Calculated properties

[MS-B86bl] MgMnSe2 [P4/mmm], at 10 GPa (remark: not the ground state): DOS near E_F (about ±0.4 eV) = 0.142 states/eV per atom, electron spin polarization in an energy window around E_F = 6.40 %, highest spin moment of any atom = 4.375 μB
[HSE12s] MnNi5 [P-62m], -2.25% biaxial strain in the (0001) plane (remark: doubtful): volume per atom = 12 Å^3/atom
[r²SCAN+D3(BJ)] AgSb2F12 [P-1], +1.6% biaxial strain in the (001) plane: volume per atom = 14 Å^3/atom [measured: unstrained AgSb2F12 (P-1): volume 14.65 Å³/atom (diffraction)]
[PBEsol+DMFT] MnFe4Co2Pd [I4/mmm]: maximum long-time d-shell magnetic moment in the paramagnetic phase = 3.188 μB, max. instantaneous d moment = 3.453 μB
[DFT (r2SCAN)] Ir3CuAl4 [I4/mmm], I4/mmm order with 50% unlike pairs: density ρ = 11.62 g/cm^3, mean nearest-neighbour distance = 2.575 angstrom, unit-cell edge length a = 4.184 angstrom, lattice parameter c = 24.43 angstrom
[hybrid DFT (HSE06)] ordered Ga0.25Al0.75P0.5Sb0.5 [Amm2], -3% uniaxial strain along [001], other dimensions held: mean nearest-neighbour distance = 2.449 angstrom, shortest bond length from P to its first coordination sphere = 2.401 angstrom, distance from phosphorus to the furthest atom in its first coordination sphere = 2.413 angstrom
[RS-DDH] Na3SbF6 [R3]: calculated band gap = 7.6 eV
[PET-OMAD-S (machine-learned potential)] V9Nb2 [C2/m] (remark: without LO-TO splitting): highest Γ-point phonon frequency = 241 cm⁻¹
[DFT (r2SCAN)] Ag2TiF6 [P-31m] (remark: doubtful: the cell is unstable against strain in DFT): elastic modulus C11 = 70.43 GPa, elastic modulus C12 = 57.24 GPa, elastic modulus C13 = 67.18 GPa, elastic modulus C33 = 88.18 GPa, elastic modulus C44 = 11.63 GPa
[DFT (PBEsol)] BiNbO4 [Cmc21], -1% uniaxial strain along [100]: volume per atom = 14 Å^3/atom [measured: unstrained BiNbO4 (P-1): volume 13.55 Å³/atom (diffraction)]
[DFT (PBEsol)] Li3AcAs2 [P-3m1]: calculated direct gap E_g,dir = 0.799 eV
[BEEF-vdW] Sr2AlNbO6 [Fm-3m]: volume per atom = 12 Å^3/atom
[LAK] Pt2Al3 [P-3m1], +1% uniaxial strain along [11-20]: calculated band gap = 0.0 eV
[DFT (r2SCAN)] Ca3SiO [Imma], -4.5% biaxial strain in the (010) plane: volume per atom = 19 Å^3/atom [measured: unstrained Ca3SiO (Pnma): volume 20.98 Å³/atom (diffraction)]
[LAK] rock-salt YSe [Fm-3m], +1.6% uniaxial strain along [001]: calculated band gap = 0.0 eV [measured: unstrained YSe (Fm-3m): band gap 0 eV (a metal, no gap)]
[SevenNet-l3i5 (machine-learned potential)] NaLaSi2O6 [P4/mmm]: Voigt–Reuss–Hill shear modulus = 92.07 GPa, Young's modulus (Voigt–Reuss–Hill average) = 234.4 GPa, elastic modulus C11 = 226.1 GPa, elastic modulus C12 = 141.2 GPa, elastic modulus C13 = 147.3 GPa, elastic modulus C33 = 223.4 GPa
[rVV10] C18H12N4 [P-1] (remark: doubtful): harmonic mean of the directional hole effective masses = 0.756 m₀
[DFT (PBEsol)] V3CP [Cmcm], -1% biaxial strain in the (001) plane: volume per atom = 11 Å^3/atom
[DFT (PBEsol)] PtI2Br [C2/c], +2% biaxial strain in the (001) plane, other dimensions held: strain-induced change in total energy = 2.426 meV/atom, mean in-plane stress (negative in compression) = 0.651 GPa
[DFT (PBEsol)] TaNbMn [Imma], spins ferromagnetic: formation energy from the elements = 0.0 eV atom⁻¹
[DFT (r2SCAN)] VMo8 [I4/mmm], +2.4% biaxial strain in the (001) plane: DOS near E_F (about ±0.2 eV) = 0.538 states/eV per atom, mean in-plane stress (negative in compression) = 11.58 GPa
[N12] Mn2Fe3Pt2Ni3 [P4/mmm] (remark: not the ground state; doubtful: it includes the strain energy of another functional's geometry): formation energy from the elements = 0.0 eV atom⁻¹
[GLLB-SC] monoclinic Y2O3 (remark: doubtful): harmonic mean of the directional hole effective masses = 1.772 m₀
[MACE-MPA-0 (machine-learned potential)] TaWMoN3 [R3], -0.75% uniaxial strain along [0001]: volume per atom = 10 Å^3/atom
[HSE06+BSE] GaBiTa2O8 [Cm]: binding energy of the first direct exciton = 0.481 eV, BSE refractive index at 589 nm = 2.386
[HSE06+BSE] Ba3GaO4F [I4/mcm]: binding energy of the first direct exciton = 0.581 eV, BSE refractive index at 589 nm = 1.994
[DFT (PBEsol)] chalcopyrite CuAlSe2: electron band mass = 0.11 m₀
[DFT (r2SCAN)] YTlSeTe [P-6m2]: volume per atom = 32 Å^3/atom
[r²SCAN+D3(BJ)] ordered Ta0.25Nb0.75S1.25Te0.75 [P3m1]: volume per atom = 22 Å^3/atom
[r²SCAN+D3(BJ)] perovskite ZnGeO3 [Pnma]: electron band mass = 0.25 m₀
[hybrid DFT (HSE06)] YCo3B2 [P6/mmm]: calculated band gap = 0.0 eV [measured: band gap 0 eV (a metal, no gap)]
[DFT (r2SCAN)] ScMnPt2 [P4/mmm]: DOS near E_F (about ±0.2 eV) = 0.293 states/eV per atom, ⟨v_F⟩ = 5.514 10⁵ m/s, electron spin polarization in an energy window around E_F = -48.28 %, highest spin moment of any atom = 4.016 μB